Simulation summary

* BeZnS2 (No. 115): GGA-PBEsol length of lattice vector a 3.584 Å, cell length c 5.151 Å, crystallographic density Dx 3.475 g/cm3, average distance from each atom to its closest neighbor 2.168 Å, shortest Zn–neighbor distance in the first coordination shell 2.294 Å, maximum distance from Zn to its first-shell neighbors 2.294 Å
* half-Heusler YPtSb, at a pressure of 1.5 GPa: GGA-PBEsol (remark: without LO-TO splitting) top zone-centre optical mode 190 cm⁻¹
* marcasite-type RuAs2 (No. 58), at a pressure of 6 GPa: RPBE computed band gap 0.52 eV; vs experimental value: RuAs2 (Pnnm) at ambient pressure: optical gap = 0.8 eV (300 K, direct, approximate)
* AlB2-type ScB2, (10-10) biaxial strain, ε = -0.8%: GGA-PBE volume 9.9 Å3/atom; vs experimental value: unstrained ScB2 (P6/mmm): volume = 10.08 Å³/atom (diffraction)
* Rb2PdC2 (P-3m1): GGA-PBEsol volume 25.8 Å3/atom; vs experimental value: volume = 26.30 Å³/atom (diffraction)
* VWCN (No. 156): r²SCAN ΔHf -0.67 eV per atom
* beta-cristobalite SiO2 (No. 122): GGA-PBEsol Hill-averaged shear modulus GH 29.24 GPa, Hill Young's modulus EH 61.76 GPa, c11 84.22 GPa, c12 -40.49 GPa, c13 14.09 GPa; vs experimental value: SiO2 (amorphous): shear modulus = 32 GPa (293 K), Young's modulus = 70 GPa (293 K)
* face-centered cubic Ti, (111) biaxial strain, ε = -0.8%: optB86b-vdW basal-plane resistivity scaling figure of merit (ρ0λ) 5.266 10⁻¹⁶ Ω m², ρ0 × λ (∥ c) 5.134 10⁻¹⁶ Ω m², strain energy Es 1.450 meV atom⁻¹, half-trace of the in-plane stress tensor (compression negative) -1.617 GPa